Calculated properties

Within DFT-r2SCAN, A-type europium(III) oxide in P$\bar{3}$m1 is found to have a volume of 14.3 Å³ per atom. In the lab, Eu2O3 (Ia-3) shows a volume of 16.05 Å³/atom (diffraction).

Within DFT-r2SCAN, Tb$_2$Al$_3$C$_3$H$_2$ in P6$_3$/mmc is found to have a volume of 12.2 Å³ per atom.

BaFeO$_4$ (barium ferrate) in I4$_1$/amd was studied in r2SCAN+U, where its volume equals 17.5 Å³ per atom. As measured, BaFeO4 (Pnma) has a volume of 15.08 Å³/atom (diffraction).

AuPdLi$_2$ in Fm$\bar{3}$m was studied in DFT-r2SCAN, where its volume equals 13.6 Å³ per atom.

Within DFT-r2SCAN, Pd$_9$B in P$\bar{3}$1m is found to have a volume of 14.3 Å³ per atom.

Ni$_2$ZrTe in Fm$\bar{3}$m was studied in DFT-PBE, where its volume equals 16.4 Å³ per atom.

Within DFT-PBE, LaAlGe (lanthanum aluminum germanide) in I4$_1$md is found to have a volume of 23.7 Å³ per atom. In the lab, it shows a volume of 23.23 Å³/atom (diffraction).

MnTaSb in F$\bar{4}$3m was studied in DFT-r2SCAN, where its volume equals 18.4 Å³ per atom.

Within r2SCAN+rVV10, Cu$_2$CsBr$_3$ in Cmcm is found to have a volume of 27.9 Å³ per atom. Measurements on it find a volume of 29.52 Å³/atom (diffraction).

Co$_2$MgP$_2$ in I4/mmm was studied in DFT-r2SCAN, where its volume equals 12.7 Å³ per atom.

CaBi2ZrO6 in P21/c was studied in DFT-r2SCAN, where its volume equals 14.4 Å³ per atom.

Within DFT-r2SCAN, VNa$_2$KO$_4$ in I$\bar{4}$2m is found to have a volume of 14.9 Å³ per atom.

Within r2SCAN+rVV10, Li$_3$NbO$_4$ (lithium orthoniobate) in P2/c is found to have a volume of 9.2 Å³ per atom. Measurements on Li3NbO4 (C2/m) find a volume of 9.48 Å³/atom (300 K, diffraction).

Within DFT-r2SCAN, Al$_2$Ga$_2$Pt$_3$ in R$\bar{3}$m is found to have a volume of 15.7 Å³ per atom.

Within BEEF-vdW, Pd$_5$Ba in P6/mmm is found to have a volume of 20.5 Å³ per atom.

Pd$_6$Ge$_2$P in Pnma was studied in DFT-r2SCAN, where its volume equals 14.9 Å³ per atom.

Ti$_4$As$_5$ in P$\bar{6}$m2 was studied in DFT-r2SCAN, where its volume equals 18.3 Å³ per atom.

Within DFT-r2SCAN, HfSiAs in P4/nmm is found to have a volume of 17.7 Å³ per atom.

KSmMo2O8 in I-4 was studied in DFT-r2SCAN, where its volume equals 14.1 Å³ per atom.

PtKRbGe in P3m1 was studied in r2SCAN+rVV10, where its volume equals 33.6 Å³ per atom.

demicheleite-(Br) (bismuth sulfobromide) was studied in r2SCAN+rVV10, where its volume equals 27.4 Å³ per atom. Experiment gives BiSBr (Pnma) a volume of 26.00 Å³/atom (diffraction).

ZnSrSi in P6$_3$/mmc was studied in DFT-r2SCAN, where its volume equals 23.8 Å³ per atom.

Within DFT-r2SCAN, Pd$_8$Zr in I4/mmm is found to have a volume of 15.4 Å³ per atom.

Within r2SCAN+rVV10, Li$_2$GeMoO$_6$ in R3 is found to have a volume of 10.1 Å³ per atom.

Ni5Al3Si7 in Cmmm was studied in DFT-r2SCAN, where its volume equals 13.3 Å³ per atom.

Th$_3$C$_2$NF in R$\bar{3}$m was studied in DFT-r2SCAN, where its volume equals 18.1 Å³ per atom.

Pt$_3$CaO$_4$ in Pm$\bar{3}$n was studied in r2SCAN+rVV10, where its volume equals 12.1 Å³ per atom.

Within DFT-r2SCAN, Ni$_2$Tb$_5$Te$_2$ in Cmcm (spin-unpolarized) is found to have a volume of 25.0 Å³ per atom.

Within r2SCAN+rVV10, zinkosite (zinc sulfate) is found to have a volume of 11.2 Å³ per atom. When it is measured, the volume is 11.48 Å³/atom (diffraction).

Within DFT-r2SCAN, Ir$_2$ZrMgSb$_2$ in P$\bar{4}$m2 is found to have a volume of 20.9 Å³ per atom.

Within DFT-PBE, PdB in P6$_3$/mmc is found to have a volume of 10.9 Å³ per atom.

Within DFT-r2SCAN, AlLiSi$_2$N$_4$ in I$\bar{4}$ is found to have a volume of 9.6 Å³ per atom.